MoTe2, sheet, two layers, parallel, Te over Te; LDA; electron affinity: 4.03 eV
PbI2, sheet, two layers, turned 180°, I over a deeper I; LDA; ionization potential: 6.26 eV
rock-salt AgCl (Fm-3m); PBEsol; average volume per atom: 20.2 Å³/atom [observed: volume = 21.33 Å³/atom (diffraction)]
PtSe2, sheet, two layers, parallel, Se over a deeper Se; PBE+D3(BJ); adhesion energy between the two layers: 0.562 J m⁻²
Zn2PI, isolated sheet; PBE+D3(BJ); calculated energy band gap: 1.18 eV
Au2CuPdIn3Sn (Pmm2), 3/3 superlattice; PBE; average DOS within approximately ±0.4 eV of the Fermi level: 0.363 states/eV per atom
TiWO4 (Cmmm), 1 + 1 superlattice; PBE; average DOS within approximately ±0.4 eV of the Fermi level: 0.566 states/eV per atom
Na6ZnAlSn (C2/m), 2/2 superlattice; PBE; crystal density: 2.250 g/cm³; average nearest-neighbour interatomic distance: 2.970 angstrom; lattice parameter a: 9.485 angstrom; unit-cell edge length b: 5.480 angstrom; lattice constant c: 20.07 angstrom; β (conventional cell): 98.92 degrees
Sn2Pb2S2SeTe (Pm), 2/2 superlattice; PBE (remark: doubtful: it includes the strain energy of another functional's geometry); ΔHf: -0.39 eV atom⁻¹
VCrS4 (I-4), 1/1 superlattice; MACE-MPA-0 (machine-learned potential); bulk modulus K: 17 GPa
CoO2, isolated sheet, double layer, interlayer rotation 180°, O–O eclipsed across the interface; LDA+U; magnetic moment: 0.33 Bohr magnetons per atom
WSeTe, sheet, two layers, parallel, Se over W; RPBE; calculated energy band gap: 0.94 eV
CdMgZn2Se2S2 (P3m1), 4/4 superlattice; PBE0@PBE; calculated energy band gap: 2.51 eV
FeRuCo3Ni3 (P-4m2), 1/1 superlattice; PBEsol (remark: doubtful: it includes the strain energy of another functional's geometry); ΔHf: 0.08 eV atom⁻¹
PbCdSeTe (R3m); rSCAN; calculated energy band gap: 0.34 eV
ZrSnSe2S2 (Cmmm), 1/1 superlattice; PBEsol; ΔHf: -0.79 eV atom⁻¹
PdPtGeSi (P21), 2/2 superlattice; MACE-MPA-0 (machine-learned potential); average volume per atom: 15.8 Å³/atom
HgAlGaS4 (P2), 2/2 superlattice; PBEsol; ΔHf: -0.71 eV atom⁻¹
PbSe, isolated sheet; rVV10 (remark: doubtful); electron affinity: 4.54 eV
CsRbSn2Br6 (P4/mmm), 1/1 superlattice; r2SCAN (remark: doubtful: it includes the strain energy of another functional's geometry); ΔHf: -1.44 eV atom⁻¹
chalcopyrite CdGeAs2; r2SCAN; lattice parameter a: 5.984 angstrom; lattice constant c: 11.31 angstrom; crystal density: 5.494 g/cm³; average nearest-neighbour interatomic distance: 2.498 angstrom; mean interatomic distance between cadmium and its 4 nearest neighbouring atoms: 2.649 angstrom [observed: a = 5.943 Å, density = 5.6 g/cm³ (crystalline state)]
CoPtNi4Cu2 (P3m1), 2 + 2 superlattice; PBE (remark: doubtful: it includes the strain energy of another functional's geometry); ΔHf: 0.08 eV atom⁻¹
Bi2AlRuO6 (R3), 2 + 2 superlattice; PBE; average volume per atom: 12.2 Å³/atom
FeW (P4/nmm), 2 + 2 superlattice; RPBE (remark: not the ground state); magnetic moment: 0.83 Bohr magnetons per atom